Calculated properties

C11H9ClN2 (P-1, no. 2); r2SCAN; r²SCAN energy gap without spin-orbit interaction 2.94 eV
Rb2Cd5As4 (Cmcm, no. 63); r2SCAN; r²SCAN energy gap without spin-orbit interaction 0.21 eV
NaMgCuH4 (P21/m, no. 11); r2SCAN; r²SCAN energy gap without spin-orbit interaction 3.00 eV
KLiAg2Cl4 (I222); r2SCAN; r²SCAN energy gap without spin-orbit interaction 1.87 eV
ordered Na1.5Li0.5TiO3 (C2/m, no. 12); r2SCAN; r²SCAN energy gap without spin-orbit interaction 3.63 eV
Sr4RhBr5 (C2/m); r2SCAN; r²SCAN energy gap without spin-orbit interaction 1.16 eV
(NH4)2PO3F·H2O (P21/c); r2SCAN; r²SCAN energy gap without spin-orbit interaction 5.64 eV
Cs6CdF8 (R-3, no. 148); r2SCAN; r²SCAN energy gap without spin-orbit interaction 5.67 eV
Cs3RbK2Cl6 (C2/m, no. 12); r2SCAN; r²SCAN energy gap without spin-orbit interaction 5.63 eV
Ag2SnCl6 (R-3, no. 148); r2SCAN; r²SCAN energy gap without spin-orbit interaction 2.24 eV
Rb2TeSe4 (C2/m, no. 12); r2SCAN; r²SCAN energy gap without spin-orbit interaction 1.16 eV
C5H8O3S2 (P21/c); r2SCAN; r²SCAN energy gap without spin-orbit interaction 3.19 eV
Na3AsSe4 (I-43m, no. 217); r2SCAN; r²SCAN energy gap without spin-orbit interaction 0.86 eV
Ag(C2H6N2S)(CN) (P-1, no. 2); r2SCAN; r²SCAN energy gap without spin-orbit interaction 3.42 eV
potassium ammonozincate (P-1, no. 2); r2SCAN; r²SCAN energy gap without spin-orbit interaction 2.54 eV
lanthanum yttriate (Ibca, no. 73); r2SCAN; r²SCAN energy gap without spin-orbit interaction 4.22 eV
YBiO4 (C2/c, no. 15); r2SCAN; r²SCAN energy gap without spin-orbit interaction 1.23 eV
LaMg2VN4 (Pmn21); r2SCAN; r²SCAN energy gap without spin-orbit interaction 2.74 eV
FrIF2 (R-3m, no. 166); r2SCAN; r²SCAN energy gap without spin-orbit interaction 3.02 eV
Sr2LuNbO6 (P21/c); r2SCAN; r²SCAN energy gap without spin-orbit interaction 3.63 eV
CaAl2GeO6 (R-3, no. 148); r2SCAN; r²SCAN energy gap without spin-orbit interaction 5.51 eV
TiFe4Si3 (P4/mmm); r2SCAN; r²SCAN energy gap without spin-orbit interaction 0.17 eV
beta-CdP2 (P43212); r2SCAN; r²SCAN energy gap without spin-orbit interaction 1.66 eV; vs observed: band gap 2.02 eV (single crystal, 293 K)
FrRb3H4 (I4/mmm, no. 139); r2SCAN; r²SCAN energy gap without spin-orbit interaction 2.67 eV